Simulation summary

Task: estimate the DFT (r2SCAN) result for indium germanide (In₃Ge₂) (space group P3̄m1).
Answer: V/N 26.9 Å3/atom

Q: What does r2SCAN+rVV10 give for titanium tin arsenide (TiSn₂As₄) (space group P3̄m1)?
A: The V/N is 25.6 Å3/atom.

Task: estimate the r2SCAN+rVV10 result for Sn3Se7 (space group P-1).
Answer: V/N 26.8 Å3/atom

Q: What does r2SCAN+rVV10 give for aluminum tin nitride (Al₂Sn₃N₄) (space group P3m1)?
A: The V/N is 17.0 Å3/atom.

Task: estimate the r2SCAN+rVV10 result for platinum zirconium selenide (Pt₂ZrSe₄) (space group I4₁/a).
Answer: V/N 20.6 Å3/atom

Q: What does r2SCAN+U give for TiO₂-II?
A: The V/N is 10.3 Å3/atom.
Experiment gives TiO2 (P42/mnm) a volume of 10.38 Å³/atom (diffraction).

Q: What does r2SCAN+rVV10 give for bismuth iridium oxide (Bi₂IrO₅) (space group C2/c)?
A: The V/N is 13.5 Å3/atom.

Q: What does DFT (r2SCAN) give for zirconium germanide (ZrGe₇) (space group Pmma)?
A: The V/N is 23.6 Å3/atom.

Task: estimate the r2SCAN+rVV10 result for InSbO₃ (space group Pnma).
Answer: V/N 14.1 Å3/atom

Q: What does DFT (r2SCAN) give for gallium tantalum oxide (Ga₂TaO₅) (space group P1̄)?
A: The V/N is 11.7 Å3/atom.

Task: estimate the r2SCAN+rVV10 result for palladium chromium selenide (PdCrSe₃) (space group R3̄).
Answer: V/N 20.3 Å3/atom

Q: What does DFT-PBEsol give for HfTiMn₃SiH₃ (space group P6₃mc)?
A: The V/N is 9.7 Å3/atom.

Task: estimate the DFT (r2SCAN) result for MnSi₂P₄ (space group Cm).
Answer: V/N 15.8 Å3/atom

Task: estimate the DFT (r2SCAN) result for the Y-Mn-Sn compound YMn₄Sn (space group F4̄3m).
Answer: V/N 18.3 Å3/atom

Q: What does DFT (r2SCAN) give for ZnPd2SiO5 (space group P2221)?
A: The V/N is 12.4 Å3/atom.

Q: What does DFT (r2SCAN) give for lithium oxide (Li₇O₃) (space group P3̄m1)?
A: The V/N is 9.6 Å3/atom.